TaW2MoP4 (Pmm2), +2% uniaxial strain along [100] by DFT (PBE) → maximum first-shell bond length around tungsten 2.501 Å, mean ε_trans -0.488 %
Br3Cl3Cs3Lu (R3m), pressurized to 0.5 GPa by DFT (PBEsol) (remark: doubtful) → m_h* (harmonic average over directions) 2.215 mₑ
tantalum molybdenum sulfide Ta4MoS10, two-dimensional crystal by r2SCAN+SOC → vacuum work function 6.00 eV
Cu2InAlO4 (P-3m1), -0.8% biaxial strain in the (0001) plane by HSE03 → calculated minimum direct band gap 3.053 eV
InTe-II, pressurized to 2 GPa by PBE+D3 → volume per atom 29.3 Å3/atom; vs experimental value: InTe (Fm-3m) at ambient pressure: volume = 29.22 Å³/atom (diffraction)
calcium chromium oxide CaCr7O12 (Im-3) by PBE+U → maximum site-projected spin moment 3.060 μ_B
magnesium calcium chloride MgCaCl4, two-dimensional crystal by SevenNet-0 (machine-learned potential) → lowest zone-centre optic mode frequency (negative when imaginary) 68.24 cm-1
Zr2TiSiO8 (I-4m2), +2% biaxial strain in the (001) plane, other dimensions held by MACE-MPA-0 (machine-learned potential) → energy relative to the unstrained structure 11.27 meV/atom, mean in-plane normal stress in the tension-positive convention 7.048 GPa
BN (Fmm2), -3.6% biaxial strain in the (010) plane by DFT-LDA → calculated electronic band gap 3.50 eV; vs experimental value: unstrained BN (h-BN, P63/mmc): band gap = 5.9 eV (approximate)
YScN2 (P4/mmm) by DFT (PBEsol) (remark: without LO-TO splitting) → highest Γ-point phonon frequency 525 cm-1
Hf3N8Si3 (P31c), fixed Ge3Si3N8 cell by r2SCAN meta-GGA → m_e* 1.13 mₑ
WHfS2Te2 (P-6m2), +1% biaxial strain in the (0001) plane by rev-vdW-DF2 → volume per atom 23.7 Å3/atom
O6Si2Ti (C2) by DFT (PBEsol) → volume per atom 14.6 Å3/atom
CGeSiSn (R3m) by rev-vdW-DF2 → a 3.105 Å, unit-cell edge length c 25.41 Å, mass per unit volume 5.436 g/cm^3, mean nearest-neighbor separation 2.149 Å
calcium lutetium chromium oxide CaLu2CrO6 (R-3), fixed CaLa2CrO6 cell by revPBE → magnetization M 0.20 Bohr magnetons per atom
Rh2O3(III)-type In2O3, +3% (001) biaxial strain, out-of-plane dimension fixed by DFT (PBE) → calculated electronic band gap 0.49 eV; vs experimental value: unstrained In2O3 (cubic, Ia-3): band gap = 2.8 eV
W2Mo3 (Fmmm) by PET-OMAD-S (machine-learned potential) (remark: without LO-TO splitting) → highest Γ-point phonon frequency 247 cm-1
TaWC2 (P4/mmm) by PET-OMat-S (machine-learned potential) → compression modulus 340 GPa
C2MoSi (P-4m2) by r2SCAN meta-GGA (remark: doubtful: it includes the strain energy of another functional's geometry) → formation energy per atom 0.36 eV per atom
zinc blende GaN by r2SCAN meta-GGA → average electronic part of the relative permittivity 5.503; vs experimental value: electronic permittivity = 5.35 (zinc blende, single crystal, 300 K)
lead oxide PbO2 (P4_2/mnm) by rSCAN → calculated electronic band gap 1.72 eV; vs experimental value: optical gap = 1.7 eV (β)
ruthenium iridium nickel silicide RuIr3Ni2Si3 (P3m1) by DFT (PBEsol) → volume per atom 14.1 Å3/atom
Ba3HfTi2O9 (P4mm) by r2SCAN+rVV10 → volume per atom 13.3 Å3/atom
BaIPPb (Pmm2) by DFT (PBE) → formation energy per atom -0.69 eV per atom
YNbO4 (P21) by DFT (PBE) → m_h* (harmonic average over directions) 1.971 mₑ
M-type LuO4Ta (C2/c), (010) plane strained biaxially by -1.5% by DFT (PBE) → maximum first-shell bond length around lutetium 2.436 Å, out-of-plane strain normal to (010) 1.176 %
K2ClBr (C2/m) by WC → m_h* (harmonic average over directions) 1.601 mₑ
Mg2CdZn2O5 (R3m), +3% uniaxial strain along [0001] by r2SCAN meta-GGA → mean ε_trans -0.847 %
molybdenum cobalt nickel silicide Mo2Co2NiSi4 (P3m1), +3% (0001) biaxial strain, out-of-plane dimension fixed by PET-MAD-S 1.6 (machine-learned potential) → energy relative to the unstrained structure 31.24 meV/atom, mean in-plane normal stress in the tension-positive convention 11.55 GPa
CdS3SeZn3 (R3m), (0001) plane strained biaxially by +1% by DFT (PBEsol) (remark: without LO-TO splitting) → highest Γ-point phonon frequency 300 cm-1
calcium vanadium oxide Ca3VO4 (Pm-3m) by r2SCAN meta-GGA → volume per atom 12.7 Å3/atom
LaYAl2O6 (P4/mmm) by DFT (PBE) → m_e* 0.52 mₑ